First-principles data

| Crystal | Symmetry | Case | Method | Remark | Result | experimental value |
|---|---|---|---|---|---|---|
| Cu1 H6 Sr2 | P-3m1, no. 164 | - | SevenNet-0 (machine-learned potential) | - | mean atomic volume 12.0 Å^3/atom | - |
| TaGaO2 | R-3m | - | DFT-HSE06 | - | calculated band gap 0.00 eV | - |
| S1 Se7 Sn3 Ti1 | Pm, no. 6 | (001) in-plane biaxial strain of -2.4% | rev-vdW-DF2 | - | density of electronic states g(E) within roughly 0.4 eV on either side of the Fermi level 0.312 states/eV per atom; E_strain 8.004 meV per atom; average in-plane normal stress (+ tensile, − compressive) -2.275 GPa | - |
| Ga3 Sc5 | P63/mcm, no. 193 | - | PET-OMAD-S (machine-learned potential) | - | formation energy from the elements -0.55 eV atom⁻¹ | formation enthalpy -475 kJ/mol (give or take 0.021, by high-temperature direct synthesis calorimetry) |
| C20H10N4S2 | P-1, no. 2 | - | PET-OMat-S+D3(BJ) (machine-learned potential) | - | min. optical phonon freq. at Γ (imag. as negative) 27.63 cm-1 | - |
| pentafluorophenylsilver | Cmcm, no. 63 | - | HSE06+BSE | - | Eb^exc of the direct-exciton ground state 1.473 eV; lowest dipole-allowed exciton energy 3.113 eV; n(589 nm) with excitonic effects 1.944 | - |
| Zr3Ti3Sn2Si | P-62m | - | DFT-PBEsol | without LO-TO splitting | maximum zone-center phonon frequency (no LO-TO splitting) 432 cm-1 | - |
| Mo1 O12 Sb6 | R-3, no. 148 | - | MS-B86bl | doubtful | electron band mass 1.44 m₀ | - |
| Ge2 Pb1 Rb2 Te4 | C2/m, no. 12 | - | DFT-HSE06 | - | calculated band gap 1.07 eV | - |
| Pb3 Si13 | R3m, no. 160 | external pressure of 4 GPa | DFT-PBEsol | - | calculated band gap 0.00 eV | - |
| Ba3In2O6 | I4/mmm | -1.6% biaxial strain in the (001) plane | DFT (LDA) | - | calculated band gap 0.95 eV | unstrained Ba3In2O6 (tetragonal, I4/mmm): band gap 2.8 eV (powder) |
| Ti3Sn | Pm-3m | +0.8% biaxial strain in the (001) plane | DFT-HSE06 | doubtful: the average over energy may be far from the value at the Fermi level itself, and can even change the other way | density of electronic states g(E) within roughly 0.2 eV on either side of the Fermi level 0.827 states/eV per atom | - |